Cd$_{2}$ZnTe$_{3}$ [No. 5] / Stillinger-Weber (force field) / K$_{0}$ 46 GPa
α-ThSiO$_{4}$ (110), film thickness 10.1 Å / r²SCAN+D3(BJ)-ATM / IP 7.3 eV
ordered TiSi$_{0.5}$Ge$_{0.5}$ [No. 12] / WC / average DOS within approximately ±0.2 eV of the Fermi level 0.504 states/eV per atom / mean magnitude of the group velocity on the Fermi surface 3.558 10⁵ m/s
BaSrHfTiO6 [F-43m] / B3LYP / calculated E$_{gap}$ 4.3 eV
Hf$_{6}$FeGa$_{2}$ [No. 189], neutral antisite Ga on the Hf sublattice (13-fold site), supercell size: 27 atoms / PBEsol / average DOS within approximately ±0.4 eV of the Fermi level 0.916 states/eV per atom
CdSiCTe (11$\bar{2}$0) [No. 160], film thickness 3.9 Å / r²SCAN / EA 3.9 eV
SrMg$_{2}$N$_{2}$ (11$\bar{2}$0) [No. 164], film thickness 5.5 Å / LDA / EA 3.5 eV
Sn2GeSe6 [C2/m], sheet, 1 layer / PBE+D3(BJ) / IP 5.8 eV
Au2P3 [C2/m], Ag substituting for Au (2-fold site), 1 in 12 / revPBE+D3(BJ) (remark: doubtful: it includes the strain energy of another functional's geometry) / energy of substitution 0.3 eV
defect chalcopyrite CdIn2Se4 [I-4] / r²SCAN / K$_{0}$ 30 GPa
HfPtBi [No. 107] / SevenNet-0 (machine-learned potential) / C44 17.06 GPa / Poisson's ratio ν$_{H}$ in the Hill approximation 0.389 / aggregate compressional wave velocity V$_{P}$ 2.959 km s⁻¹ / S-wave velocity of the polycrystalline material 1.262 km s⁻¹ / Debye temperature derived from elastic moduli 149.1 K
Sr₂MoRuO₆ [I4/m] / PBE (remark: without LO-TO splitting) / highest Γ-point phonon frequency 707 cm-1
Ni [Fm-3m], (001) surface, 7.0 Å film / PBE / WF 4.9 eV [expt.: work function = 5.22 eV ((001) face)]
L12 Pd$_{3}$Au (111), film thickness 4.5 Å / PBEsol / WF 5.4 eV
Zn15PS14 [Cm] / PBE / a 6.657 Å / lattice constant b 11.53 Å / c 15.94 Å
Sb2Te3, neutral Te vacancy (6-fold site) in a sheet, under -2% of biaxial strain in its plane, 45-atom cell / PBE / calculated occupied-unoccupied gap 0.000 eV
Ti2NbVO8 [P1] / optB88-vdW (remark: doubtful: it includes the strain energy of another functional's geometry) / ΔH$_{mix}$ relative to TiVO$_{4}$ (Pc) and TiNbO$_{4}$ (Pc) -25.19 meV/atom
BiSbS3, Pb substituting for Bi in a sheet, 1 in 4 / vdW-DF-cx / WF 6.0 eV
Heusler LiPd$_{2}$Ge (110) [No. 225], film thickness 6.4 Å / PBE / WF 3.8 eV
ordered W$_{0.5}$Mo$_{0.5}$Se$_{2}$ [No. 6], nanosheet, number of layers: 4 / HSE06@PBE / calculated E$_{gap}$ 1.4 eV [expt.: W0.5Mo0.5Se2 (monolayer, P63/mmc): optical gap = 1.65 eV (monolayer, 12 K, photoluminescence)]
Cd$_{6}$S$_{5}$Te [No. 156] / PET-OMat-S (machine-learned potential) / formation energy per atom -0.6 eV per atom
fluorite-type CoSi$_{2}$ (111) [No. 225], film thickness 6.2 Å / PBE (remark: doubtful: it includes the strain energy of another functional's geometry) / surface formation energy 1.4 J/m2
Ti$_{2}$CrN$_{3}$ (110) [No. 139], film thickness 6.3 Å / LDA (remark: doubtful: it includes the strain energy of another functional's geometry) / surface formation energy 1.7 J/m2
GaAl$_{3}$AsSb$_{3}$ (11$\bar{2}$0) [No. 160], film thickness 4.3 Å / LDA / calculated E$_{g}$ (direct) 1.540 eV
Ti2CO [R-3m], neutral N interstitial, 28-atom cell, from the pure elements / PBE (remark: doubtful: it includes the strain energy of another functional's geometry) / energy of formation 2.2 eV
Pb7S5Te2 [P-1], Li substituting for Pb (next to 5 S and 1 Te), 1 in 14 / PBEsol / a 4.218 Å / lattice constant b 7.374 Å / c 12.78 Å / average nearest-neighbor distance at the 6-coordinate dopant site 2.933 Å / relative change in mean atomic volume -2.205 %
ordered Hf$_{0.5}$Ti$_{0.5}$Si$_{2}$ (010) [No. 38], film thickness 7.2 Å / AM05 / average DOS within approximately ±0.2 eV of the Fermi level 0.641 states/eV per atom
α-quartz GeO$_{2}$ (0001) [No. 152], film thickness 9.5 Å / HSE06 / calculated E$_{gap}$ 5.2 eV [expt.: bulk GeO2 (hexagonal, quartz type, P3121): band gap = 6.6 eV]
MoCrO$_{5}$S [No. 6], nanosheet, layer number N = 1 / PBE+D3(BJ) (remark: doubtful) / formation energy per atom -1.5 eV per atom
Sn$_{2}$BiNbO$_{6}$ [No. 146] / LDA (remark: doubtful: it includes the strain energy of another functional's geometry) / formation energy per atom -1.9 eV per atom
Mg3Zn2O5 [Immm], (001) surface, 22.5 Å film / PBEsol / mean NN distance 2.084 Å / film thickness measured between the outermost atomic centers 20.98 Å / shortest interatomic distance 1.999 Å
HgCdSTe (11$\bar{2}$0) [No. 156], film thickness 4.4 Å / PBEsol / surface formation energy 0.1 J/m2